First-principles data

## (11-20) B2PSb surface (P3m1), film thickness 6.9 Å
DFT (PBE) results
mean nearest-neighbor separation: 1.991 Å
extent of the slab's atomic coordinates along the surface normal: 5.985 Å
closest atom–atom distance: 1.862 Å

## SnBiSbSe4 (R3m), neutral Se-on-Bi antisite, 28-atom cell, from the pure elements
SevenNet-l3i5 (machine-learned potential) results
remark: doubtful: it includes the strain energy of another functional's geometry
E_f: 1.17 eV

## Ni4Rh (Immm)
DFT (PBEsol) results
E_f: 0.04 eV atom⁻¹

## (010) ditantalum pentoxide surface (Cmmm), film thickness 19.7 Å
SCAN results
electron affinity: 4.58 eV
measured: Ta2O5 (phase not stated): electron affinity = 3.3 eV

## (11-20) Al2AsBi surface (R3m), film thickness 8.4 Å
r2SCAN meta-GGA results
ionization potential: 4.92 eV

## MgCdZn2O4 (P3m1)
PBEsol+D3(BJ) results
theoretical largest energy gap near the Fermi level: 0.422 eV
theoretical highest occupied to lowest unoccupied eigenvalue gap: 0.422 eV

## NbWS3Te (P3m1), neutral S vacancy (V_S) (site 2 of 3), 24-atom cell, chemical potentials of the pure elements
PET-MAD-S 1.6 (machine-learned potential) results
remark: doubtful: it includes the strain energy of another functional's geometry
E_f: 3.79 eV

## TaC (Amm2)
PET-MAD-S 1.6 (machine-learned potential) results
mean atomic volume: 11.6 A^3/atom
measured: TaC (Fm-3m): volume = 11.04 Å³/atom (diffraction)

## (110) Ni3Pd surface (Pmmm), film thickness 8.3 Å
SevenNet-0 (machine-learned potential) results
surface energy γ: 1.38 J m-2

## B2AlAsSb2 (P3m1), neutral Al vacancy (V_Al), 24-atom cell, chemical potentials of the pure elements
r2SCAN meta-GGA results
remark: doubtful: it includes the strain energy of another functional's geometry
E_f: 2.25 eV

## Ga (Cmce), (010) surface, 3.9 Å film
MS2 results
remark: doubtful: it includes the strain energy of another functional's geometry
surface energy γ: 0.73 J m-2
measured: Ga (Cmce): mean surface energy = 0.767 J/m² (283 to 293 K)

## gamma-trigermanium tetranitride (Fd-3m), substitutional S impurity at the N site (S_N), substituted fraction x = 1/16
SevenNet-l3i5 (machine-learned potential) results
substitution energy E_sub: 1.72 eV

## Sn3SiGe4 (P-43m)
PET-OMat-S (machine-learned potential) results
polycrystalline shear modulus in the Voigt-Reuss-Hill approximation: 30.34 GPa
VRH Young's modulus: 75.82 GPa
SiGe–SnGe mixing energy (F-43m endmembers as reference): 31.17 meV/atom
polycrystalline Poisson's ratio ν (Hill average): 0.249
empirically estimated Vickers hardness: 4.581 GPa
longitudinal acoustic velocity (polycrystalline average): 4.248 km s⁻¹

## In3GaP2As2 (Pmm2), neutral As vacancy (next to 4 In), 32-atom cell
DFT (PBEsol) results
remark: doubtful: the moment doesn't fit the electron count, so bands are partly filled on this k-mesh
total spin magnetic moment of the cell: 0.575 Bohr magnetons
largest on-site spin moment: 0.056 Bohr magnetons

## tetrataenite (FeNi), (110) facet, film thickness 10.7 Å
DFT (PBEsol) results
largest on-site spin moment: 2.940 Bohr magnetons

## cesium lead iodide dibromide (P4/mmm)
MACE-MPA-0 (machine-learned potential) results
remark: doubtful: the cell and its end members may not have kept one structure
CsPbBr3–CsPbI3 mixing energy (Pm-3m endmembers as reference): 1.446 meV/atom